{"compound": "ordered Ba0.5Sr0.5ZrO3", "space_group": "P4/mmm, No. 123", "method": "r2SCAN", "C33 [GPa]": 331.4, "C44 [GPa]": 82.77, "ν (Hill average)": 0.252, "longitudinal sound velocity vl (polycrystalline) [km s⁻¹]": 7.187, "vt (polycrystal) [km s⁻¹]": 4.141, "elastic-constant Debye temperature TD [K]": 560.3}
{"compound": "Ba2ScTaO6 (barium scandium tantalum oxide)", "space_group": "P4/mmm, No. 123", "method": "PBE", "C33 [GPa]": 237.7, "C44 [GPa]": 84.95, "ν (Hill average)": 0.236, "longitudinal sound velocity vl (polycrystalline) [km s⁻¹]": 6.220, "vt (polycrystal) [km s⁻¹]": 3.657, "elastic-constant Debye temperature TD [K]": 496.9}
{"compound": "KBa4P3O", "space_group": "I4/mcm", "method": "r2SCAN+D3(BJ)-ATM", "C33 [GPa]": 71.71, "C44 [GPa]": 19.65, "ν (Hill average)": 0.252, "longitudinal sound velocity vl (polycrystalline) [km s⁻¹]": 3.785, "vt (polycrystal) [km s⁻¹]": 2.179, "elastic-constant Debye temperature TD [K]": 234.1}
{"compound": "ordered Mg0.5Cd0.5Se", "space_group": "R3m, No. 160", "method": "PBEsol+D3", "C33 [GPa]": 76.54, "C44 [GPa]": 11.56, "ν (Hill average)": 0.383, "longitudinal sound velocity vl (polycrystalline) [km s⁻¹]": 3.965, "vt (polycrystal) [km s⁻¹]": 1.728, "elastic-constant Debye temperature TD [K]": 193.8}
{"compound": "trigonal tellurium", "method": "PBE", "C33 [GPa]": 57.95, "C44 [GPa]": 29.85, "ν (Hill average)": 0.188, "longitudinal sound velocity vl (polycrystalline) [km s⁻¹]": 2.514, "vt (polycrystal) [km s⁻¹]": 1.559, "elastic-constant Debye temperature TD [K]": 155.2, "measured": "C33 = 72.2 GPa (trigonal, single crystal), C44 = 32.7 GPa (single crystal), Poisson's ratio = 0.33 (hexagonal), longitudinal speed of sound = 2610 m/s, or 2.61 km/s, transverse speed of sound = 1.41 km/s (polycrystal, 98% dense, ultrasonic pulse-echo), Debye temperature = 153 K (low-temperature value)"}
{"compound": "HfRuPtSi2", "space_group": "I-4m2", "method": "PBE", "C33 [GPa]": 351.8, "C44 [GPa]": 66.73, "isotropically averaged Drude plasma energy [eV]": 4.884, "ab-plane unscreened plasma frequency [eV]": 4.289, "ωp ∥ c [eV]": 5.897, "(ρλ)_avg over directions [10⁻¹⁶ Ω m²]": 13.35}
{"compound": "SrBrI", "space_group": "P3m1, No. 156", "method": "rev-vdW-DF2", "C33 [GPa]": 14.89, "C44 [GPa]": 5.26}
{"compound": "ordered NbS1.5Se0.5", "space_group": "P3m1, No. 156", "method": "PBE+D3(BJ)", "C33 [GPa]": 61.64, "C44 [GPa]": 1.79, "ν (Hill average)": 0.349}
{"compound": "In2AlSb3 (indium aluminum antimonide)", "space_group": "P3m1, No. 156", "method": "LDA", "C33 [GPa]": 93.62, "C44 [GPa]": 22.49, "ν (Hill average)": 0.280, "empirically predicted hardness HV [GPa]": 3.834, "longitudinal sound velocity vl (polycrystalline) [km s⁻¹]": 3.922, "vt (polycrystal) [km s⁻¹]": 2.169}
{"compound": "wurtzite CdTe", "space_group": "P63mc", "method": "r2SCAN", "C33 [GPa]": 69.46, "C44 [GPa]": 11.54, "ν (Hill average)": 0.347, "longitudinal sound velocity vl (polycrystalline) [km s⁻¹]": 3.214, "vt (polycrystal) [km s⁻¹]": 1.556, "elastic-constant Debye temperature TD [K]": 158.7, "measured": "CdTe (zinc blende, F-43m): Debye temperature = 163 K (from elastic constants); CdTe (zincblende, F-43m): Poisson's ratio = 0.41, longitudinal speed of sound = 3.4 km/s (300 K), transverse speed of sound = 1.7 km/s (300 K)"}
{"compound": "Cd2Zn2S3Se", "space_group": "P3m1", "method": "RPBE", "C33 [GPa]": 97.41, "C44 [GPa]": 13.43, "ν (Hill average)": 0.338, "longitudinal sound velocity vl (polycrystalline) [km s⁻¹]": 4.099, "vt (polycrystal) [km s⁻¹]": 2.026, "elastic-constant Debye temperature TD [K]": 231.1}
{"compound": "SrBa2F6 (strontium barium fluoride)", "space_group": "P-3m1, No. 164", "method": "r2SCAN", "C33 [GPa]": 103.3, "C44 [GPa]": 28.56, "ν (Hill average)": 0.314, "longitudinal sound velocity vl (polycrystalline) [km s⁻¹]": 4.615, "vt (polycrystal) [km s⁻¹]": 2.401, "elastic-constant Debye temperature TD [K]": 301.9}
{"compound": "HfNb3C2N2", "space_group": "P-6m2", "method": "PBE", "C33 [GPa]": 593.6, "C44 [GPa]": 90.34}
{"compound": "Ga2SeTe2", "space_group": "R-3m, No. 166", "method": "rev-vdW-DF2", "C33 [GPa]": 45.44, "C44 [GPa]": 8.33, "ν (Hill average)": 0.366, "longitudinal sound velocity vl (polycrystalline) [km s⁻¹]": 3.050, "vt (polycrystal) [km s⁻¹]": 1.402, "elastic-constant Debye temperature TD [K]": 159.1}
{"compound": "wurtzite indium phosphide", "method": "LDA", "C33 [GPa]": 138.1, "C44 [GPa]": 27.56}
{"compound": "WC-type vanadium nitride", "method": "PBE", "C33 [GPa]": 890.5, "C44 [GPa]": 267.2}
{"compound": "Y2AlN3 (yttrium aluminum nitride)", "space_group": "I4/mmm, No. 139", "method": "PBEsol", "C33 [GPa]": 321.0, "C44 [GPa]": 123.2}
{"compound": "ordered NaLiS0.5Se0.5", "space_group": "R3m, No. 160", "method": "PBEsol", "C33 [GPa]": 46.26, "C44 [GPa]": 17.12}
{"compound": "LiPbN", "space_group": "P42/mmc", "method": "PBE", "C33 [GPa]": 108.6, "C44 [GPa]": 2.43}
{"compound": "ThBiTe (thorium bismuth telluride)", "space_group": "P4/nmm, No. 129", "method": "r2SCAN", "C33 [GPa]": 122.3, "C44 [GPa]": 30.44, "ν (Hill average)": 0.312, "longitudinal sound velocity vl (polycrystalline) [km s⁻¹]": 3.317, "vt (polycrystal) [km s⁻¹]": 1.735, "elastic-constant Debye temperature TD [K]": 182.9}
{"compound": "YH2F", "space_group": "P4/mmm, No. 123", "method": "vdW-DF-C09", "C33 [GPa]": 224.3, "C44 [GPa]": 6.60}
{"compound": "ordered Si0.25Ge0.75", "space_group": "P-4m2, No. 115", "method": "PBEsol", "C33 [GPa]": 126.1, "C44 [GPa]": 64.77, "ν (Hill average)": 0.212, "empirically predicted hardness HV [GPa]": 8.007, "longitudinal sound velocity vl (polycrystalline) [km s⁻¹]": 5.594, "vt (polycrystal) [km s⁻¹]": 3.381}
{"compound": "CsKMgSe2", "space_group": "P-4m2", "method": "r2SCAN", "C33 [GPa]": 47.85, "C44 [GPa]": 6.58, "ν (Hill average)": 0.351, "longitudinal sound velocity vl (polycrystalline) [km s⁻¹]": 3.303, "vt (polycrystal) [km s⁻¹]": 1.583, "elastic-constant Debye temperature TD [K]": 163.2}
{"compound": "ordered SrCl0.4Br1.6", "space_group": "P4/n, No. 85", "method": "PBEsol", "C33 [GPa]": 35.53, "C44 [GPa]": 14.14, "ν (Hill average)": 0.285, "longitudinal sound velocity vl (polycrystalline) [km s⁻¹]": 3.374, "vt (polycrystal) [km s⁻¹]": 1.849, "elastic-constant Debye temperature TD [K]": 198.0}